First-principles data

| formula | space group | case | functional | volume per atom [Å³/atom] | measured |
|---|---|---|---|---|---|
| TiZnCu2S2Se2 | Fmm2, #42 | - | LDA | 19 | - |
| dicobalt silicide (Co2Si) | Fm-3m, #225 | +2% (001) biaxial strain | PET-OMat-S (machine-learned potential) | 13 | unstrained Co2Si (Pnma): volume 10.89 Å³/atom (diffraction) |
| ordered MoGe0.5Si1.5 | Amm2, #38 | - | SevenNet-l3i5 (machine-learned potential) | 14 | - |
| spinel magnesium orthogermanate | - | - | PBEsol | 10 | volume 10.01 Å³/atom (diffraction) |
| Zn2MgSrGe2 | P-3m1, #164 | -2.4% (0001) biaxial strain | r²SCAN+rVV10 | 20 | - |
| YLaRbKTe2S2 | P2/m, #10 | - | HSE06 | 34 | - |
| HgO | P3221 | +1.6% uniaxial strain along [0001] | LDA | 15 | unstrained HgO (Imm2): volume 16.13 Å³/atom (diffraction) |
| SrHOBr | P6_3mc, #186 | - | r2SCAN | 20 | - |
| In3AlAs3Sb | Pmm2 | at 1 GPa | N12-SX | 28 | - |
| BaCa3Ge8 | R32 | - | r2SCAN | 25 | - |
| ordered Mg0.75Hg0.25S | Cmmm, #65 | - | PBEsol | 18 | - |
| PbZrSrO5 | P-1, #2 | - | SevenNet-0 (machine-learned potential) | 16 | - |
| Ta2ZrGe2Si4 | C222, #21 | - | r2SCAN | 16 | - |
| VBa2S2Se2 | I4/mmm, #139 | - | r2SCAN | 26 | - |
| Ti3Si4C7 | R3m, #160 | - | HSE06 | 11 | - |
| B2 MnNi | Pm-3m, #221 | ε_[111] = +1.5%, uniaxial | PBEsol | 12 | unstrained MnNi (Pm-3m): volume 13.23 Å³/atom (diffraction) |